Simulation summary

According to r2SCAN, triclinic Gd3CuO6 [P-1] has a G of 58 GPa and an E of 153 GPa.
According to HSE06, tetragonal Mg2SnGeP4 [I-4] (temperature: 300) has a maximum directional lattice thermal conductivity κ_lat at T = 300 K (BTE with HSE06 force constants) of 20.08 W m-1 K-1, a mean phonon thermal conductivity κph at 300 K for isotopically pure material (Boltzmann transport, HSE06) of 19.93 W m-1 K-1, a 4ph share of the total scattering rate of heat-carrying phonons at 300 K (HSE06 phonon BTE) of 6.3 %, a Λ50 at 300 K (phonon BTE, HSE06) of 219.4 nm, a lattice contribution to the a-axis thermal conductivity at 300 K (HSE06 + BTE) of 18.27 W m-1 K-1 and a bb component of the lattice thermal conductivity tensor at 300 K (BTE with HSE06 force constants) of 18.27 W m-1 K-1.
According to r2SCAN, rhombohedral Y2AgZn16 [R3m] has a calculated density of 7.45 g cm⁻³, an energy relative to competing phases of 0 meV per atom, a cohesive energy per atom of 2.10 eV atom⁻¹ and a Fermi-level density of states of 0.27 per eV per atom.
In the lab, Ca4SiN4 (P21/c) shows a volume of 15.05 Å³/atom (293 K, diffraction). At the r2SCAN level, monoclinic Ca4SiN4 [P2_1/c] shows a volume of 15 Å³ per atom.
At the HSE06 level, tetragonal MgCdZn2Te4 [I-4] shows a computed Eg^dir of 2.25 eV.
According to r2SCAN, the (010) surface of orthorhombic BaNiIn2 [Cmcm] (spin polarization neglected) has a surface energy γ of 0.6 J/m2.
According to r2SCAN, the (310) surface of tetragonal Mo5Si3 [I4/mcm] has a surface energy γ of 2.7 J/m2.
According to r2SCAN, orthorhombic Ti3PbN [Cmcm] has an E_f of -0.9 eV atom⁻¹.
At the r2SCAN level, orthorhombic LaRhGa2 [Cmmm] shows a bulk modulus B0 of 96 GPa.
At the r2SCAN level, the (0001) surface of Cu3In [P63/mmc] shows a surface energy γ of 1.2 J/m2.
At the strained cells' levels (r²SCAN, without spin-orbit coupling) level, monoclinic Al2Te2Se [Cc] shows a hole deformation potential of 1.4 eV.
At the r2SCAN level, the (0001) surface of hexagonal Ba3MgIr2O9 [P6_3/mmc] shows an electron work function of 3.3 eV.